{"formula": "Ta7W", "sg": "Im-3m", "xc": "r2SCAN+rVV10", "atomic volume [Å3/atom]": 17.5}
{"formula": "Cu3POSe3", "sg": "Cm", "xc": "HSE06", "theoretical electronic band gap [eV]": 1.39}
{"formula": "La4NiCd", "sg": "F-43m", "xc": "r²SCAN", "incompressibility [GPa]": 44}
{"formula": "Ba3SbBO3", "sg": "P63/mmc", "xc": "HSEsol", "atomic volume [Å3/atom]": 23.9}
{"formula": "Ir", "sg": "C2/m", "xc": "r²SCAN", "heat of formation [eV per atom]": 0.07}
{"formula": "Fe2Pt6Be", "sg": "Fm-3m", "xc": "r²SCAN", "shear elastic modulus [GPa]": 45, "modulus of elasticity in tension [GPa]": 126}
{"formula": "BiInF8", "sg": "P21/c", "xc": "HSE06+D3", "theoretical electronic band gap [eV]": 4.90}
{"formula": "ZnAl2SiN4(11-1) slab", "sg": "Cm", "xc": "r²SCAN", "remark": "may be polar", "surface energy per unit area [J/m²]": 2.54}
{"formula": "TiTaB3", "sg": "Cmcm", "case": "(170) surface", "xc": "GGA-PBEsol", "E_vac − E_F [eV]": 4.72}
{"formula": "chalcopyrite Ga0.5Al0.5N", "xc": "r²SCAN", "heat of formation [eV per atom]": -1.12}
{"formula": "Zn2MnFe3O8", "sg": "C2/m", "xc": "r2SCAN+U", "heat of formation [eV per atom]": -1.76}
{"formula": "ZrGeSi(151) slab", "sg": "Cmcm", "xc": "r²SCAN", "surface energy per unit area [J/m²]": 1.44}
{"formula": "NbMo2O8F(001) slab", "sg": "P21/m", "xc": "HSE06, as a correction to r2SCAN+rVV10", "ionization potential from the HSE06 hybrid functional [eV]": 9.74, "E_vac − E_CBM (HSE06, most stable face) [eV]": 6.02}
{"formula": "Ag2MgSiTe4", "sg": "I-4", "xc": "r2SCAN+rVV10", "incompressibility [GPa]": 46}
{"formula": "Sc10RuRhPd6CuHg", "sg": "P4/nmm", "case": "hydrogen interstitial defect (H_i)", "xc": "r²SCAN", "binding energy of an extra hydrogen atom to the host lattice [eV]": 1.21, "volume occupied by a single inserted H atom [Å3]": 1.6, "change in total cell magnetisation on addition of one hydrogen atom [Bohr magnetons]": -1.83}
{"formula": "Cr3Nb9S16", "sg": "C2/m", "xc": "r²SCAN", "atomic volume [Å3/atom]": 17.6}
{"formula": "YScS3(121) slab", "sg": "Pnma", "case": "same facet, different termination", "xc": "r2SCAN+rVV10", "surface energy per unit area [J/m²]": 0.97}
{"formula": "Rb2BeSiO4", "sg": "F-43m", "xc": "G0W0 with spin-orbit coupling", "theoretical electronic band gap [eV]": 7.91}
{"formula": "ScB2", "sg": "I41/amd", "expt.": "ScB2 (P6/mmm): Young's modulus = 480 GPa (experiment quoted from Levchenko et al.)", "xc": "r²SCAN", "shear elastic modulus [GPa]": 186, "modulus of elasticity in tension [GPa]": 424}
{"formula": "Fe4SnSe9", "sg": "P-1", "xc": "r2SCAN+rVV10", "calculated density [g/cm^3]": 7.01, "energy relative to competing phases [meV per atom]": 42, "cohesive energy [eV per atom]": 3.72}
{"formula": "Cd2(SO4)S(110) slab", "sg": "I-42d", "xc": "r²SCAN", "surface energy per unit area [J/m²]": 0.26}
{"formula": "tetragonal BiOCl", "expt.": "band gap = 3.4 eV", "xc": "HSE06", "theoretical electronic band gap [eV]": 3.58}
{"formula": "MnPd15S16", "sg": "C2/m", "xc": "HSE06", "theoretical electronic band gap [eV]": 0.00}
{"formula": "K4Li3Tl2Ga3F18", "sg": "Immm", "xc": "r²SCAN", "atomic volume [Å3/atom]": 12.9}
{"formula": "ScCu4Ag", "sg": "F-43m", "xc": "r²SCAN", "net spin moment [Bohr magnetons per atom]": 0.00}
{"formula": "LaCo5Si3", "sg": "Cmcm", "xc": "r²SCAN", "maximum on-site magnetic moment [Bohr magnetons]": 1.54, "magnetisation μ_0M [T]": 0.00, "magnitude of the spin polarisation of the Fermi-level density of states [%]": 0.00, "magnetic energy difference ΔE = E_other − E_FM (lowest-energy other order) [meV per magnetic atom]": -11}
{"formula": "La5ThAlGe5(001) slab", "sg": "P21/m", "xc": "GGA-PBEsol", "E_vac − E_F [eV]": 2.43}
{"formula": "Nd2CuGa3", "sg": "P6/mmm", "xc": "r²SCAN", "atomic volume [Å3/atom]": 21.6}
{"formula": "ordered MgTe0.5Se0.5(101) slab", "sg": "I-42d", "xc": "r2SCAN+rVV10", "surface energy per unit area [J/m²]": 0.64}
{"formula": "AgSi2P3", "sg": "Cmc21", "xc": "r2SCAN+rVV10", "heat of formation [eV per atom]": -0.15}
{"formula": "FeNi2Te", "sg": "Cmcm", "xc": "r²SCAN", "calculated density [g/cm^3]": 8.18, "energy relative to competing phases [meV per atom]": 212, "cohesive energy [eV per atom]": 4.01, "Fermi-level density of states [per eV per atom]": 0.52}
{"formula": "Pd4AgHg3", "sg": "P4/mmm", "case": "(100) surface", "xc": "r²SCAN", "surface energy per unit area [J/m²]": 1.17}